rev-vdW-DF2 gives manganese phosphorus trisulfide (#12) (remark: not the ground state) a lattice constant a of 6.014 Å, a lattice constant b of 10.41 Å, a lattice constant c of 6.700 Å, a density of 3.022 g/cm³, a mean distance to the nearest neighbour of 2.154 Å and a β of the conventional cell of 107.4 °. In the lab, MnPS3 (C2/m) shows a = 6.077, b = 10.55, c = 6.805 Å (monoclinic layered, powder XRD, on the paper's own axes).
DFT-PBE predicts that TiGeSi (#15) has a lattice constant a of 4.934 Å, a lattice constant b of 8.469 Å, a lattice constant c of 4.996 Å, a density of 5.428 g/cm³, a mean distance to the nearest neighbour of 2.589 Å and a β of the conventional cell of 119.4 °.